Computed values

Rb2Al2As2O (C2/m); PBEsol (remark: doubtful); electron effective mass 0.21 m_e
LiTiRhGe (F-43m), on the lattice of LiHfRhGe; r2SCAN; m_h* (harmonic average over directions) 0.856 m_e; isotropic shear modulus μ (Hill approximation) 56.07 GPa; E_VRH 141.9 GPa; C11 141.2 GPa; C12 80.57 GPa
SrNiSO6 (P312), +1% biaxial strain in the (0001) plane, other dimensions held; HSE06; theoretical band gap 3.0 eV
HgTe (F-43m), -1% biaxial strain in the (110) plane; LDA; V/N 33 Å3/atom [expt.: unstrained HgTe (F-43m): volume 33.50 Å³/atom (diffraction)]
Lu2Mn2O7 (Fd-3m), at 4 GPa; HSE06; highest spin moment of any atom 3.010 Bohr magnetons
Mg2PbSnS4 (P2/m); PET-OMat-S (machine-learned potential); lowest zone-centre optic mode frequency (negative when imaginary) 41.96 cm^-1
PdAu6Ga (I4/mmm); PET-OMat-S (machine-learned potential); bulk modulus B_0 130 GPa
HfCr2TiN2 (Pm), +0.75% shear strain between [100] and [010]; MACE-MPA-0 (machine-learned potential); strain energy 0.225 meV atom⁻¹; shearing stress 0.756 GPa